{"formula": "coesite (SiO2)", "case": "(001)-plane biaxial strain: +1.5%", "experimental value": "unstrained SiO2 (C2/c): volume 11.39 Å³/atom (diffraction)", "xc": "non-SCC DFTB (tight binding)", "cell volume per atom [Å3/atom]": 11.2}
{"formula": "SrPb2P2O8", "sg": "R-3m, #166", "case": "constrained to the Ba2SrP2O8 lattice", "xc": "PBEsol", "avg. NN distance rNN [Å]": 1.753, "average of the 10 shortest interatomic distances from the Pb site [Å]": 2.822}